Simulation summary

Q: What does DFT-HSE06 give for NaAgTe (sodium silver telluride) (P6_3mc, no. 186)?
A: The calculated Eg is 1.2 eV.

Q: What does r2SCAN+rVV10 give for Li3CuNb4O8 (lithium copper niobium oxide) (P6_3/mmc, no. 194)?
A: The calculated Eg is 1.7 eV.

Task: estimate the DFT-PBEsol result for NiPdSb2 (nickel palladium antimonide) (P-3m1, no. 164).
Answer: calculated Eg 0.0 eV

Q: What does DFT-HSE06 give for Li3NbS4 (lithium niobium sulfide) (P-43m, no. 215)?
A: The calculated Eg is 3.8 eV.

Task: estimate the DFT-r2SCAN result for Li4PdH4 (R-3m).
Answer: calculated Eg 0.7 eV

Task: estimate the DFT-HSE06 result for Cs6WO6 (cesium tungsten oxide) (R-3, no. 148).
Answer: calculated Eg 3.3 eV

Task: estimate the DFT-r2SCAN result for the Pd-In-Sn compound PdInSn (Pnma, no. 62).
Answer: calculated Eg 0.0 eV

Q: What does DFT-HSE06 give for NiHfSe2 (nickel hafnium selenide) (P3m1, no. 156)?
A: The calculated Eg is 0.6 eV.

Q: What does DFT-r2SCAN give for Tl2U2O7 (C2/m)?
A: The calculated Eg is 1.7 eV.

Q: What does GW (G0W0@r2SCAN) give for tin(II) chloride fluoride (P2_1/m, no. 11) (start: r²SCAN)?
A: The calculated Eg is 5.1 eV.

Task: estimate the DFT-HSE06 result for PdSiSe (P2_13, no. 198).
Answer: calculated Eg 0.6 eV

Task: estimate the DD-r2SCANH with spin-orbit coupling result for RbI2O5F (Pc, no. 7).
Answer: calculated Eg 5.7 eV

Task: estimate the DFT-r2SCAN result for the Dy-Ga compound DyGa3 (Pm-3m, no. 221) (remark: 4f levels left out).
Answer: calculated Eg 0.0 eV

Task: estimate the DFT-HSE06 result for AlZn2SbSe2 (P3m1, no. 156).
Answer: calculated Eg 0.9 eV

Q: What does DFT-r2SCAN give for AgP8I (Pc)?
A: The calculated Eg is 0.6 eV.

Task: estimate the evGW0 result for CaAl2Si2-type Cd2BaAs2.
Answer: calculated Eg 0.8 eV
In the lab, it shows a band gap of 0.4 eV (CaAl2Si2-type trigonal, ceramic, four-probe electrical resistivity versus temperature).